{"compound": "ordered Ga₀.₅Al₀.₅P₀.₅As₀.₅", "space_group": "No. 160", "method": "r2SCAN", "calculated Eg [eV]": 1.68}
{"compound": "ordered CuIn₀.₅Ga₀.₅O₂", "space_group": "No. 58", "system": "under biaxial strain of -1% in the (100) plane", "method": "PBE", "maximum distance from Cu to its first-shell neighbors [Å]": 1.850, "(100) out-of-plane strain [%]": 0.898}
{"compound": "calcium magnesium silicide (CaMgSi)", "space_group": "No. 62", "system": "uniaxially strained by +0.8% along [001]", "expt.": "unstrained CaMgSi (Pnma): band gap 0.26 eV (photoemission)", "method": "HSE06", "remark": "doubtful: the step to a band edge, which was taken from another method's bands, may not hold here", "calculated smallest direct gap [eV]": 0.368}
{"compound": "lead tin bismuth oxide (Pb₄Sn₂Bi₂O₁₃)", "space_group": "No. 44", "method": "SevenNet-l3i5 (machine-learned potential)", "atomic volume [Å^3/atom]": 15.8}
{"compound": "gallium aluminum antimonide (Ga₂AlSb₃)", "space_group": "No. 44", "method": "HSE06@PBE", "calculated smallest direct gap [eV]": 0.801}
{"compound": "calcium gallium antimonide (Ca₄GaSb)", "space_group": "No. 166", "method": "PBEsol", "unit-cell edge length a [Å]": 5.166, "c-axis lattice parameter [Å]": 25.48, "ρ [g/cm^3]": 2.976, "average nearest-neighbour interatomic distance [Å]": 3.079}
{"compound": "ordered In₀.₇₅Ga₀.₂₅Te₀.₅Se₀.₅", "space_group": "No. 156", "method": "PBE+D3(BJ)", "unit-cell edge length a [Å]": 4.120, "c-axis lattice parameter [Å]": 16.82, "ρ [g/cm^3]": 5.558, "average nearest-neighbour interatomic distance [Å]": 2.699, "shortest Ga–X distance (X in the first shell) [Å]": 2.624, "maximum distance from Ga to its first-shell neighbors [Å]": 2.692}
{"compound": "rhenium molybdenum sulfide (ReMoS₄)", "system": "sheet, uniaxially strained in-plane by +1.6%, normal to a shortest lattice vector, remaining dimensions unchanged", "method": "r2SCAN", "density of states N(E) averaged over approximately EF ± 0.2 eV [states/eV per atom]": 0.475}
{"compound": "Pb3Zn3S5Se", "space_group": "P3m1", "system": "on the lattice of Hg3Zn3S5Se", "method": "LDA", "harmonic mean of the directional hole effective masses [m0]": 0.811}
{"compound": "211 MAX phase Ti₂AlC", "system": "12 GPa", "method": "PBE", "volumetric change [%]": -7.191}
{"compound": "ordered Ga₀.₅Al₀.₅Bi", "space_group": "No. 115", "system": "uniaxially strained by +1% along [001]", "method": "PET-OMat-S+D3(BJ) (machine-learned potential)", "softest optical mode frequency at q = 0 (negative if unstable) [cm^-1]": 31.48}
{"compound": "L10 CoNi", "method": "PBEsol", "heat of formation [eV per atom]": 0.01}
{"compound": "Rb₄FeSbCl₁₂", "space_group": "No. 123", "system": "under biaxial strain of -1% in the (001) plane", "method": "PBE", "atomic volume [Å^3/atom]": 30.8}
{"compound": "hafnium niobium phosphide (HfNbP₂)", "space_group": "No. 187", "method": "PBEsol", "unit-cell edge length a [Å]": 3.591, "c-axis lattice parameter [Å]": 11.95, "ρ [g/cm^3]": 8.299, "average nearest-neighbour interatomic distance [Å]": 2.515, "shortest P–X distance (X in the first shell) [Å]": 2.460, "maximum distance from P to its first-shell neighbors [Å]": 2.653}
{"compound": "manganese telluride (MnTe)", "space_group": "No. 194", "system": "under biaxial strain of -1.5% in the (0001) plane", "expt.": "MnTe (P63/mmc): ordered moment 4.62 μB (for Mn, at 2 K, by neutron diffraction, on a single crystal)", "method": "PBEsol", "Fermi-surface average of vF [10⁵ m/s]": 3.078, "max. atomic spin moment ms [μB]": 3.510, "strain energy [meV/atom]": 2.719, "direction-averaged in-plane stress σip (positive for tension) [GPa]": -1.091}
{"compound": "intermetallic TiTa₂", "space_group": "No. 227", "method": "AM05", "magnetic moment [μB per atom]": 0.15}
{"compound": "FeNiB", "space_group": "Fmmm", "method": "PBE", "maximum distance from Ni to its first-shell neighbors [Å]": 2.707}
{"compound": "niobium titanium carbide (NbTi₃C₄)", "space_group": "No. 47", "system": "under biaxial strain of +2.4% in the (001) plane", "method": "PBE", "remark": "doubtful: the k-mesh, or the interpolation on it, may be too coarse", "density of states N(E) averaged over approximately EF ± 0.2 eV [states/eV per atom]": 0.258}
{"compound": "TiSnS₃Se", "space_group": "No. 156", "system": "under biaxial strain of -3% in the (0001) plane", "method": "PET-OMat-S+D3(BJ) (machine-learned potential)", "atomic volume [Å^3/atom]": 20.4}
{"compound": "Ag₂In₂GeS₆", "space_group": "No. 9", "system": "shear strain of +2.25% between the [010] and [001] directions", "method": "PET-OMat-S (machine-learned potential)", "strain energy [meV/atom]": 0.705, "τ [GPa]": 0.400}
{"compound": "ordered Ge₀.₅Si₀.₅C", "space_group": "No. 122", "method": "PBE", "atomic volume [Å^3/atom]": 11.3}
{"compound": "NaLaHf2O6", "space_group": "P4/mmm", "method": "MACE-MPA-0 (machine-learned potential)", "remark": "without LO-TO splitting", "highest-frequency Γ mode without LO–TO splitting [cm^-1]": 789}
{"compound": "ordered Si₀.₅Ge₀.₅", "space_group": "No. 11", "system": "under biaxial strain of +1% in the (001) plane", "expt.": "Si0.5Ge0.5 (diamond-type random alloy, Fd-3m): highest zone-centre phonon 490 cm⁻¹ (film, 300 K, Raman scattering)", "method": "GFN1-xTB (tight binding)", "remark": "without LO-TO splitting", "highest-frequency Γ mode without LO–TO splitting [cm^-1]": 412}
{"compound": "K2BiAsSnS6", "space_group": "P3", "method": "HSE06@PBE", "calculated smallest direct gap [eV]": 2.244}
{"compound": "BaPbRu2O6", "space_group": "Imm2", "method": "AM05", "heat of formation [eV per atom]": -1.44}
{"compound": "wurtzite SnC", "space_group": "No. 186", "system": "initialized in the wurtzite phase", "method": "MACE-MPA-0 (machine-learned potential)", "atomic volume [Å^3/atom]": 16.3}
{"compound": "MoSeS", "space_group": "No. 187", "system": "under biaxial strain of -0.75% in the (0001) plane", "method": "PBE+D3(BJ)", "calculated smallest direct gap [eV]": 1.526}
{"compound": "intermetallic FeCo₃", "space_group": "No. 25", "system": "under biaxial strain of -1% in the (001) plane", "method": "TPSS", "magnetic moment [μB per atom]": 1.79}
{"compound": "SnSi₂Ge₃", "space_group": "No. 156", "method": "PBE", "C33 [GPa]": 133.7, "C44 [GPa]": 39.52, "VRH Poisson's ratio": 0.212, "HV (empirical estimate) [GPa]": 6.504, "aggregate compressional wave velocity VP [km/s]": 5.167, "transverse elastic wave velocity in the polycrystal [km/s]": 3.124}
{"compound": "NaLaZr2O6", "space_group": "Fm-3m", "method": "PBEsol", "ρ [g/cm^3]": 5.303, "average nearest-neighbour interatomic distance [Å]": 2.220, "unit-cell edge length a [Å]": 8.201, "smallest separation between any zirconium atom and another atom [Å]": 2.050}
{"compound": "KSnPBr₂", "space_group": "No. 187", "method": "PBEsol", "remark": "without LO-TO splitting", "highest-frequency Γ mode without LO–TO splitting [cm^-1]": 337}
{"compound": "platinum sulfide (PtS₂)", "space_group": "No. 164", "system": "uniaxial ε_[11̄00] = +1.6%, ε⊥ = 0", "method": "LDA", "strain energy [meV/atom]": 3.219, "axial stress under uniaxial loading (tensile positive) [GPa]": 3.938}